Computed values

AlHg$_2$NaS$_4$ (I$\bar{4}$2m) / DFT (PBEsol) / mean atomic volume: 23.8 Å³ per atom
AlB2-type TiB2 (P6/mmm) / r2SCAN+rVV10 / mean atomic volume: 8.5 Å³ per atom [experiment: volume 8.59 Å³/atom (diffraction)]
AlGa$_3$As$_2$Sb$_2$ (Pmm2) / DFT-LDA / mean atomic volume: 25.0 Å³ per atom
RhMn$_3$ (Pm$\bar{3}$m) / DFT-LDA (remark: doubtful: a missing or small moment may come from starting with too little spin, or none) / mean atomic volume: 10.9 Å³ per atom
Zr2TiAu (P4/mmm) / HSE06 hybrid DFT / mean atomic volume: 20.0 Å³ per atom
In$_3$Sr (R$\bar{3}$m) / PET-OMat-S (machine-learned potential) (remark: doubtful: it relaxed to a cell whose proportions differ from the given one's by over 8%) / mean atomic volume: 31.0 Å³ per atom
HgCd$_2$Se$_2$S (Cm) / r2SCAN meta-GGA / mean atomic volume: 27.9 Å³ per atom
Na2PbGeBr6 (R3), at 3 GPa / optB88-vdW / mean atomic volume: 28.4 Å³ per atom
ScAcK$_2$Se$_4$ (P2/m) / r2SCAN+SOC / mean atomic volume: 30.5 Å³ per atom
Al$_3$InAs$_4$ (P3m1) / PET-OMAD-S (machine-learned potential) / mean atomic volume: 24.2 Å³ per atom
Mo$_3$S$_3$Se$_2$Te (Cm) / rVV10 / mean atomic volume: 20.8 Å³ per atom
Au$_3$Hf$_2$Mg (P4/mmm) / N12 / mean atomic volume: 18.3 Å³ per atom
NiSi (C2/m) / CHGNet 0.3.0 (machine-learned potential) / mean atomic volume: 12.8 Å³ per atom [experiment: NiSi (Pnma): volume 12.09 Å³/atom (diffraction)]
CuHfSc$_2$ (P4/mmm), uniaxially strained by -1% along [001] / DFT-LDA / mean atomic volume: 18.5 Å³ per atom
TiZr$_2$S$_3$H$_3$Br$_3$ (Cm) / MACE-MPA-0+D3(BJ) (machine-learned potential) / mean atomic volume: 17.9 Å³ per atom
CdCa$_2$IBr$_5$ (Cm), uniaxially strained by -1.2% along [010] / rVV10 / mean atomic volume: 32.5 Å³ per atom
La$_2$TeH$_4$ (R$\bar{3}$m) / r2SCAN meta-GGA / mean atomic volume: 16.8 Å³ per atom
Ag5Pd (P-62m) / r2SCAN+rVV10 / mean atomic volume: 16.5 Å³ per atom
MoZr$_5$ (C2/m) / DFT-LDA / mean atomic volume: 20.3 Å³ per atom
Sc2WB6 (P6/mmm) / DFT-LDA / mean atomic volume: 8.9 Å³ per atom
ZnMgSe$_2$ (I$\bar{4}$2d) / SCAN+rVV10 / mean atomic volume: 24.1 Å³ per atom
NbHfSi$_2$C$_4$ (P3m1), -0.75% (0001) biaxial strain / mBEEF / mean atomic volume: 12.4 Å³ per atom
TaTi$_3$C (Pm$\bar{3}$m) / r2SCAN meta-GGA / mean atomic volume: 15.0 Å³ per atom
AuPdSn (F-43m) / r2SCAN meta-GGA / mean atomic volume: 20.9 Å³ per atom
Zn$_2$Cd$_2$STe$_2$Se (Pm) / r2SCAN meta-GGA / mean atomic volume: 27.8 Å³ per atom
TlCdInI2Br4 (C2) / r2SCAN meta-GGA / mean atomic volume: 37.3 Å³ per atom
HfV3O8 (Immm) / r2SCAN meta-GGA / mean atomic volume: 10.4 Å³ per atom
InGa2BP4 (R3m), +0.5% biaxial strain in the (0001) plane / r2SCAN meta-GGA / mean atomic volume: 19.6 Å³ per atom
Cu$_4$Ni (I4/m) / r2SCAN meta-GGA / mean atomic volume: 11.2 Å³ per atom
Ni$_2$LaCaSi$_4$ (Amm2), +2% (100) biaxial strain / SevenNet-l3i5 (machine-learned potential) / mean atomic volume: 17.9 Å³ per atom
zinc blende BN / DFT (PBEsol) / mean atomic volume: 5.9 Å³ per atom [experiment: volume 5.91 Å³/atom (diffraction)]
Ni$_6$TiHf (Cmmm) / r2SCAN meta-GGA / mean atomic volume: 12.1 Å³ per atom